Simulation summary

K2PtS6H6 (space group P-3, trigonal) by r²SCAN+rVV10 -> atomic volume 18 A^3/atom
Cu7Rh3La2 (space group P2/m, monoclinic) by DFT (r2SCAN) -> atomic volume 16 A^3/atom
SnAlAu5 (space group C2/c, monoclinic) by DFT (r2SCAN) -> atomic volume 20 A^3/atom
InPdMg (space group Pnma, orthorhombic) by DFT (r2SCAN) -> atomic volume 19 A^3/atom
Ra2VF6 (space group P21/c) by r²SCAN+U -> atomic volume 18 A^3/atom
Zn5Pd4Sc (space group P4/mmm, tetragonal) by DFT (r2SCAN) -> atomic volume 15 A^3/atom
MoWC (space group P2_1/c, monoclinic) by DFT (r2SCAN) -> atomic volume 12 A^3/atom
NpPb2CsCl8 (space group P-1, triclinic) by r²SCAN+rVV10 -> atomic volume 32 A^3/atom
Ga3Ti2Zr4C3 (space group C2/c, monoclinic) by DFT (r2SCAN) -> atomic volume 16 A^3/atom
CaS3O10 (space group P2_1/c, monoclinic) by DFT (r2SCAN) -> atomic volume 14 A^3/atom
PuCsBr5 (space group P-1, triclinic) by r²SCAN+rVV10 -> atomic volume 36 A^3/atom
Ni5Zn2Ga (space group I4/mmm) by DFT (r2SCAN) -> atomic volume 11 A^3/atom
BeTl2SiTe4 (space group I-42m, tetragonal) by r²SCAN+rVV10 -> atomic volume 29 A^3/atom
Al12GaZn3 (space group P4/mmm, tetragonal) by DFT (r2SCAN) -> atomic volume 16 A^3/atom
χ-phase Re24Sc5 by DFT (r2SCAN) -> atomic volume 16 A^3/atom [expt.: volume = 15.49 Å³/atom (diffraction)]
CeI2F (space group P6_3/mmc, hexagonal) by r²SCAN+rVV10 -> atomic volume 30 A^3/atom